tetragonal ordered Mg3.75Hg0.25In (P4/mmm, no. 123), (113) face; DFT-r2SCAN; work function 3.79 eV
Pr2Fe3CoGe4 (P-4m2); PBEsol+DMFT at 600 K with a fixed double counting, paramagnetic (remark: 4f levels left out; 4f moments left out); paramagnet's gap by DMFT 0.0 eV; mass enhancement by DMFT 2.18; electronic heat capacity coefficient γ by DMFT, per formula unit 56.2 mJ/(mol K²); instantaneous local moment by DMFT 2.169 μB; lasting local moment by DMFT 1.39 μB
monoclinic intermetallic Fe13Co2 (C2/m, no. 12), (11-2) face; DFT-r2SCAN; work function 4.18 eV
FeBe3 (Pm-3m); DFT-r2SCAN; density 4.03 g/cm³; energy above competing phases 12 meV/atom; cohesive energy 4.18 eV/atom; states at Fermi level 0.19 per eV per atom
BeCdSn2P4 (I-4); Slack's formula on r²SCAN+rVV10's elastic constants; lattice thermal conductivity at 300 K by Slack's formula 7.8 W/(m K)
orthorhombic intermetallic Ti3Os (Immm, no. 71); DFT-r2SCAN; bulk modulus 166 GPa
K4Sr(CN2)3 (Im-3m); r²SCAN+rVV10; density 2.61 g/cm³; energy above competing phases 1 meV/atom; cohesive energy 4.85 eV/atom
antiperovskite Mg3AsN; DFT-r2SCAN; bulk modulus 95 GPa
tetragonal manganese iron boride Mn2FeB2 (P4/mbm, no. 127), (201) face; DFT-r2SCAN; surface energy 2.62 J/m2
n = 3 Ruddlesden–Popper Sr4Ti3O10; DD-r²SCANH with spin-orbit coupling; calculated band gap 3.93 eV; vs experimental value: Sr4Ti3O10 (I4/mmm): band gap = 3.39 eV (film, 49.3 nm, in the basal plane, ellipsometry and reflectivity)
chalcopyrite zinc tin arsenide (I-42d, no. 122); r²SCAN+rVV10; formation energy -0.25 eV/atom; vs experimental value: formation enthalpy = -58.6 kJ/mol
Ge2Sb2Se5 (P-3m1); r²SCAN+rVV10; shear modulus 28 GPa; Young's modulus 68 GPa